- SbI2, sheet: r²SCAN work function 4.73 eV
- orthorhombic chromium orthoniobate [Cmcm], at the lattice parameters of CrVO4: PBE net magnetization 0.50 μB/atom
- orthorhombic Ti2NbN3 [Immm]: LDA D(E) averaged from about 0.2 eV below to about 0.2 eV above E_F 0.421 states/eV per atom
- tetragonal magnesium monoxide [P42/mnm]: GLLB-SC theoretical direct gap E_g,dir 7.144 eV; vs measured: MgO (NaCl type, Fm-3m): band gap = 8.0 eV
- monoclinic HgZn3S4 [Cm]: PBE lattice constant a 14.63 angstrom, b lattice parameter 3.927 angstrom, lattice parameter c 6.839 angstrom, crystallographic density D_x 5.007 g/cm^3, average nearest-neighbor distance 2.386 angstrom, angle between the a and c axes of the conventional cell 117.6 °
- Mg3ZnSi4P8 [P1]: GLLB-SC theoretical direct gap E_g,dir 2.757 eV
- tetragonal CuIn2Te4 [I-4], under biaxial strain of +1% in the (100) plane: PBEsol theoretical E_g 0.00 eV
- L12 MnPd3 [Pm-3m]: PBE C44 84.89 GPa, maximum local spin moment 3.936 μB; vs measured: MnPd3 (phase not stated): ordered moment = 4 μB (for Mn, neutron diffraction)
- monoclinic GaAlS3 [Cm]: SCAN (remark: doubtful: it includes the strain energy of another functional's geometry) formation energy from the elements -0.96 eV atom⁻¹
- Zn2SnGeO6 [R3], +0.75% biaxial strain in the (0001) plane: PBE hole effective mass m_h* harmonically averaged over directions 2.818 m_0, elastic strain energy 1.255 meV per atom, average in-plane stress (tensile positive) 2.657 GPa
- orthorhombic zirconium(IV) oxide [Pca21]: rigid-ion Morse (force field) E − E_fluorite -17.92 meV per atom
- trigonal WMoN2 [P-3m1], under biaxial strain of -1% in the (0001) plane: PBE average Fermi velocity 7.167 10⁵ m/s, elastic strain energy 4.482 meV per atom, average in-plane stress (tensile positive) -7.002 GPa
- monoclinic SbNbO4 [P21/c], initial structure: P21/c: r²SCAN theoretical direct gap E_g,dir 2.567 eV; vs measured: SbNbO4 (Pna21): band gap = 3.12 eV (powder)
- hexagonal zinc germanium dinitride [P-6m2]: rev-vdW-DF2 D(E) averaged from about 0.2 eV below to about 0.2 eV above E_F 0.372 states/eV per atom
- tetragonal tungstia [P4/nmm]: TPSS (remark: doubtful: it includes the strain energy of another functional's geometry) relative energy vs. the P21/c polymorph -1.10 meV per atom
- Ga2AlSb3 [I-4m2]: PBEsol Debye temperature Θ_D from the average sound velocity 263.2 K
- rhombohedral InGaS3 [R32]: HSE06@PBE theoretical E_g 1.33 eV; vs measured: InGaS3 (P61): band gap = 2.73 eV (imaging spectroscopic ellipsometry)
- hexagonal zinc telluride [P63mc]: r2SCANh theoretical E_g 2.53 eV; vs measured: ZnTe (cubic, F-43m): band gap = 2.25 eV (300 K)
- monoclinic Ga4TeSeS2 [Pm]: PET-OMat-S (machine-learned potential) (remark: without LO-TO splitting) highest phonon wavenumber at q = 0 (without LO–TO splitting) 341 1/cm
- hexagonal InGaSeTe [P-6m2]: PBE+D3(BJ) C33 36.70 GPa, C44 9.00 GPa, Poisson's ratio (Voigt–Reuss–Hill average) 0.258
- tetragonal MgLa2O4 [I4/mmm], under biaxial strain of -0.8% in the (001) plane: PBE theoretical direct gap E_g,dir 2.607 eV
- tetragonal BaPbZr2O6 [P4/mmm]: PBE lattice constant a 4.210 angstrom, lattice parameter c 8.413 angstrom, crystallographic density D_x 6.938 g/cm^3, average nearest-neighbor distance 2.273 angstrom, distance from lead to the closest atom in its first coordination shell 2.968 angstrom, d_max from Pb to its first coordination shell 2.977 angstrom
- rhombohedral Sc4InN5 [R-3m], under biaxial strain of -1.6% in the (0001) plane: PBEsol out-of-plane strain ε_⊥ for the (0001) orientation 0.794 %
- monoclinic Ir2PtNiSi4 [Pm], +4.5% uniaxial deformation along [001]: PBE theoretical E_g 0.00 eV